DFT results

At the r2SCAN level, the In_Si defect in Ni2La2GeSi (P4mm) (substituted fraction x = 1/4) shows an energy of substitution of 0.82 eV. According to SOGGA, Zr4Se3S (I4mm) has a DOS within ~0.4 eV of E_F of 0.584 states/eV per atom. According to PBEsol, the (001) face of scheelite-type ScLiF4 (10.0-Å-thick slab) has an ionization potential (IP) of 9.23 eV. At the HSE06 level, the (001) surface of FePt2 (I41/amd) (5.7 Å film) (remark: doubtful) shows a spin polarization near the Fermi level of -42.52 %. At the SCAN level, the (100) surface of Ba4SbTe2Br (I4/mmm) (13.8 Å film) (remark: doubtful: it includes the strain energy of another functional's geometry) shows a γ_surf of 0.31 J/m^2. According to vdW-DF3-opt2, the (010) face of CaP4 (P21/c) (10.3-Å-thick slab) has an E_vac − E_CBM of 3.88 eV. According to PBEsol, the (110) face of Al3FeSc4 (P4/mmm) (9.1-Å-thick slab) has a vacuum work function of 3.84 eV. According to HISS, the (110) face of NbRuO4 (I41md) (7.2-Å-thick slab) (remark: doubtful) has a theoretical E_g of 2.13 eV. At the PBE0 level, the Sc_Ge defect in scheelite-type ZrGeO4 (substituted fraction x = 1/8) (remark: doubtful: the run may have ended in a false, metastable or unconverged electronic or spin state) shows a theoretical largest E_g near the Fermi energy of 5.389 eV, a theoretical highest occupied to lowest unoccupied eigenvalue gap of 0.000 eV and a largest local magnetic moment (spin contribution) of 0.128 Bohr magnetons. At the r2SCAN level, the neutral V_C defect (site 1 of 3) in a sheet of CuB2C8N8 (cell size N_atoms = 19) shows a theoretical highest occupied to lowest unoccupied eigenvalue gap of 1.621 eV. According to AK13, Li4Rb3KTe4 (I4mm) has an electron effective mass of 0.74 m_0. According to r2SCAN, Al3InP3Sb (R3m) has an electron effective mass of 0.34 m_0. At the r2SCAN level, the (11-20) face of NiPd2Ge4 (R-3m) (5.8-Å-thick slab) shows a vacuum work function of 4.75 eV. According to LAK, B2PSb (R3m) (remark: doubtful: it includes the strain energy of another functional's geometry) has a formation energy of 0.12 eV per atom. At the r2SCAN level, the Zn_Ga defect in Ga2Ru3La5 (I213) (substituted fraction x = 1/8) shows a largest local magnetic moment (spin contribution) of 0.035 Bohr magnetons. According to HSE06, Cd3ZnSe2Te2 (Pmm2) has an a of 4.396 Å, a cell length b of 4.423 Å and a c lattice constant of 12.54 Å. According to r2SCAN+SOC, the Na_Ca defect (5-fold site) in Au2Ca4Ge (R-3m) (6.25% Na substitution) has a DOS within ~0.4 eV of E_F of 0.347 states/eV per atom. At the PBEsol level, the Co_Fe defect in Fe2O3 (R-3c) (substituted fraction x = 1/16) (remark: doubtful: the cells may be in different spin or electronic states, so their differences needn't come from the stated change) shows an energy of substitution of 0.41 eV. According to PBEsol, the Ca_Mg defect (site 1 of 2) in MoWMg2O6 (R3) (substituted fraction x = 1/8) has a DOS within ~0.4 eV of E_F of 0.390 states/eV per atom, a spin polarization near the Fermi level of -23.35 %, a cell spin magnetic moment of 7.958 Bohr magnetons and a largest local magnetic moment (spin contribution) of 1.434 Bohr magnetons. According to vdW-DF3-opt1, the (110) face of Bi2AlIn (I-42d) (7.0-Å-thick slab) has an ionization potential (IP) of 4.56 eV. At the SCAN level, the neutral V_O defect (next to 3 Mg and 1 Sn) in SnMg4SiO8 (C2/m) (28-atom host supercell, chemical potentials taken from the elemental phases) (remark: doubtful: it includes the strain energy of another functional's geometry) shows a ΔE_f of 4.96 eV. At the HSE06 level, the (001) surface of BaAg2HfSe4 (I222) (4.2 Å film) shows a γ_surf of 0.20 J/m^2. At the PBEsol level, Pd substituting for Pt in Hf6PtBi (Pm-3) (1 in 4) shows a DOS within ~0.4 eV of E_F of 0.852 states/eV per atom. According to r2SCAN+SOC, W substituting for Ti in Zr3Ti3Ge2P (P-62m) (1 in 9) has a DOS within ~0.4 eV of E_F of 0.519 states/eV per atom. According to r2SCAN, the (101) face of Sn4In2PdSr2 (I4/mmm) (5.7-Å-thick slab) has a mean NN distance of 2.884 Å, a distance between the top and bottom atomic planes of the slab of 3.717 Å and a closest atom–atom distance of 2.648 Å. At the r2SCAN level, GeCu2O4 (Fddd) (remark: not the ground state) shows an a of 7.892 Å, a cell length b of 7.897 Å and a c lattice constant of 9.637 Å. At the r2SCAN level, Co3TeO6 (R3) (remark: not the ground state) shows a DOS within ~0.4 eV of E_F of 0.261 states/eV per atom, a spin polarization near the Fermi level of -82.06 % and a largest local magnetic moment (spin contribution) of 2.687 Bohr magnetons. In the lab, it shows an ordered moment of 2.87 μB (for Co, 1.5 K, neutron powder diffraction). At the CAM-B3LYP level, CsBr2 (C2/m) shows a V/N of 49.7 Å3/atom. At the SevenNet-0 (machine-learned potential) level, B19 PtV shows a V/N of 14.3 Å3/atom. In experiments on PtV (P4/mmm), the volume is 14.08 Å³/atom (diffraction). At the r2SCAN level, the (010) face of Ga2RuMg (P21/c) (7.4-Å-thick slab) shows a theoretical E_g of 0.00 eV. According to PBEsol, Cs2SiF6 (Fm-3m) has a theoretical largest E_g near the Fermi energy of 7.189 eV and a theoretical highest occupied to lowest unoccupied eigenvalue gap of 7.189 eV. According to HISS, the neutral In_i defect in In2RhS4 (Imma) (cell size N_atoms = 28) has a DOS within ~0.4 eV of E_F of 0.128 states/eV per atom.